First-principles data

Q: What does DFT-r2SCAN give for Lu2SiSe in R-3m (on the lattice of Sc2SiSe)?
A: The density of states N(E) averaged over approximately E<sub>F</sub> ± 0.2 eV is 0.209 states/eV per atom and the Fermi velocity averaged over the Fermi surface is 5.776 10⁵ m/s.

Q: What does HSEsol give for SiGe4C3 in I-42m (+3% biaxial strain in the (100) plane)?
A: The theoretical E<sub>g</sub>^dir is 0.855 eV.

Task: estimate the DFT-r2SCAN result for rhombohedral Al<sub>2</sub>B<sub>3</sub>P<sub>4</sub>As in R3m, no. 160 (biaxially strained by -2% in the (0001) plane).
Answer: V/N 14.9 Å³/atom

In the lab, unstrained AuUSb2 (P4/nmm) shows a saturation moment per atom of 0.2 μB (1.9 K, spontaneous magnetization).
Task: estimate the DFT-PBEsol result for tetragonal AuUSb<sub>2</sub> in P4/nmm, no. 129 ((001) biaxial strain, ε<sub>∥</sub> = +3%, ε<sub>⊥</sub> = 0).
Answer: magnetic moment per atom 0.00 μB/atom